1. GaAl2In9Te3Se9 [P31m, No. 157]: PBE+D3(BJ) V/N 29.8 Å³/atom
2. Sn3CaSe2S2 [P4/mmm, No. 123]: GGA-PBEsol V/N 24.8 Å³/atom
3. Cd2SSe [P3m1, No. 156]: GGA-PBE V/N 27.7 Å³/atom
4. lead indium zirconium oxide (PbIn2ZrO6) [R32, No. 155], at 4.5 gigapascals: PET-OMat-S (machine-learned potential) V/N 13.5 Å³/atom
5. Pt-Cu-Al compound PtCu5Al2 [R-3m, No. 166]: EAM (force field) V/N 12.9 Å³/atom
6. manganese vanadium carbide (MnVC2) [P-6m2, No. 187], -3% uniaxial strain parallel to [0001]: GGA-PBEsol V/N 8.1 Å³/atom
7. indium phosphide (InP): GFN1-xTB (tight binding) V/N 26.7 Å³/atom [observed: volume = 25.03 Å³/atom (diffraction)]
8. hafnium zirconium nitride (Hf3Zr2N5) [R-3m, No. 166], +1.5% uniaxial strain parallel to [010]: PET-OMat-S (machine-learned potential) V/N 11.9 Å³/atom
9. AlScO3 [P3m1]: MACE-MPA-0+D3(BJ) (machine-learned potential) V/N 11.2 Å³/atom [observed: AlScO3 (Pnma): volume = 9.30 Å³/atom (283 K, diffraction)]
10. zirconium phosphide (ZrP2) [Pnma, No. 62], +3% uniaxial strain parallel to [010]: MACE-MPA-0 (machine-learned potential) V/N 16.5 Å³/atom [observed: unstrained ZrP2 (Pnma): volume = 16.69 Å³/atom (diffraction)]
11. scandium indium gallium nitride (Sc2InGaN4) [P2_1/m, No. 11]: r²SCAN V/N 11.2 Å³/atom
12. InCuSSe [Pmm2, No. 25], -1.5% uniaxial strain parallel to [100]: GGA-PBEsol V/N 22.3 Å³/atom
13. GaAlSeS [P3m1]: r2SCAN+D3(BJ) V/N 23.2 Å³/atom
14. Ta2AsP [Imm2], +1% biaxial strain in the (001) plane: GGA-PBE V/N 16.9 Å³/atom
15. cesium cadmium bromide (Cs3CdBr5) [I4/mcm, No. 140]: GGA-PBEsol V/N 39.4 Å³/atom [observed: volume = 40.29 Å³/atom (diffraction)]
16. WTeMoO9 [P3m1, No. 156]: GGA-PBE V/N 13.9 Å³/atom